Computed values

GGA-PBEsol predicts that GaAlAsP (No. 8) (-1.5% strain applied along the [100] axis) has a cell volume per atom of 21.3 Å³/atom. SevenNet-0 (machine-learned potential) predicts that Na₂TaNbO₆ (No. 123) (remark: without LO-TO splitting) has a highest phonon wavenumber at q = 0 (without LO–TO splitting) of 894 cm-1. GGA-PBE gives ordered Hf₀.₅Zr₀.₅N (No. 164) (P3̄m1 ordering, 12% unlike pairs) a formation enthalpy of -1.72 eV per atom. PET-OMat-S (machine-learned potential) gives PtPdNi₂Ge₄ (No. 6) a minimum optical phonon frequency ω_min at the Γ point (imaginary modes negative) of 77.57 cm-1. revPBE+U gives Sr₂RuFeO₆ (No. 123) (+1.5% strain applied along the [110] axis) (remark: doubtful: the cell isn't fully relaxed) a DOS within ~0.2 eV of E_F of 0.298 states/eV per atom, a spin polarization near the Fermi level of 18.19 %, a highest spin moment of any atom of 4.254 Bohr magnetons, a ΔE vs. the undeformed cell of 3.441 meV atom⁻¹ and a uniaxial stress (+ tensile, − compressive) of 1.686 GPa. When Ge2Sb2SeTe4 (alloy, R-3m) is measured, the band gap is 0.59 eV (film, FTIR reflectance and ellipsometry). HSEsol gives Ge₂Sb₂SeTe₄ (No. 8) (remark: doubtful: the gap is so narrow that the bands may be crossed or inverted) a calculated minimum vertical band gap of 0.105 eV. PET-MAD-S 1.6 (machine-learned potential) predicts that Au₃Sn (No. 187) (P = 7.5 GPa) has a cell volume per atom of 18.4 Å³/atom. PBE+U gives Ni₄OF₆ (No. 186) a cell volume per atom of 10.7 Å³/atom. PET-OMAD-S+D3(BJ) (machine-learned potential) gives PbSnO2 (P4/nmm) (+1.6% biaxial strain in the (001) plane, other dimensions held) (remark: without LO-TO splitting) a highest phonon wavenumber at q = 0 (without LO–TO splitting) of 475 cm-1. GGA-PBEsol gives Hf4WC5 (R-3m) (+1.6% uniaxial strain along [0001]) a DOS within ~0.2 eV of E_F of 0.195 states/eV per atom, a ΔE vs. the undeformed cell of 4.122 meV atom⁻¹ and a uniaxial stress (+ tensile, − compressive) of 7.206 GPa. HSE03 gives Co₃ZnF₈ (No. 10) (remark: doubtful: the run may have ended in a false, metastable or unconverged electronic or spin state) a calculated band gap E_g of 4.25 eV. PET-MAD-S 1.6+D3(BJ) (machine-learned potential) predicts that SnSi6C7 (R3m) (+2.4% uniaxial strain along [0001]) has a ΔE vs. the undeformed cell of 9.083 meV atom⁻¹ and a uniaxial stress (+ tensile, − compressive) of 10.88 GPa. MACE-MPA-0 (machine-learned potential) gives MgCd2S2Se (P3m1) (-0.8% biaxial strain in the (11-20) plane) (remark: without LO-TO splitting) a highest phonon wavenumber at q = 0 (without LO–TO splitting) of 329 cm-1. HSE06@PBE gives K₆ZnTe₄ (No. 186) a calculated band gap E_g of 2.29 eV. r²SCAN predicts that Pb2HfSnO6 (Pmm2) has a cell volume per atom of 14.0 Å³/atom. In experiments on unstrained LiCl (Fm-3m), the volume is 17.00 Å³/atom (diffraction). PBE+D4 gives B1 lithium chloride (-2% isotropic strain within the (001) plane) a cell volume per atom of 16.0 Å³/atom. PET-OMat-S (machine-learned potential) gives YRu₃SnSi (No. 187) a cell volume per atom of 18.1 Å³/atom. GGA-PBE gives In₂AlP₂As (No. 156) ((0001)-plane biaxial strain: +3%, cell clamped out of plane) an average electron effective mass of 0.04 mₑ. PET-OMat-S (machine-learned potential) predicts that PtCu2Al6 (P-3m1) has a formation enthalpy of -0.42 eV per atom. Measurements on unstrained SiSe2 (bulk chain structure of edge-sharing tetrahedra, Ibam) find a highest zone-centre phonon of 515 cm⁻¹ (Raman). PBE+D3(BJ) gives SiSe2 (Ibam) (-0.75% biaxial strain in the (100) plane) (remark: without LO-TO splitting) a highest phonon wavenumber at q = 0 (without LO–TO splitting) of 495 cm-1. GGA-PBE gives Hf₅CN₄ (No. 166) a DOS within ~0.2 eV of E_F of 0.304 states/eV per atom. MACE-MPA-0 (machine-learned potential) gives Sr₂HfSiO₆ (No. 225) a minimum optical phonon frequency ω_min at the Γ point (imaginary modes negative) of 92.78 cm-1. MACE-MPA-0 (machine-learned potential) predicts that Zr₄Ti₂NbN₇ (No. 166) has a minimum optical phonon frequency ω_min at the Γ point (imaginary modes negative) of 73.99 cm-1. MACE-MPA-0+D3(BJ) (machine-learned potential) gives tetragonal CsAuI₃ (No. 139) (-2.4% isotropic strain within the (100) plane) a ΔE vs. the undeformed cell of 3.572 meV atom⁻¹ and a ⟨σ_∥⟩ (tension positive) of -0.604 GPa.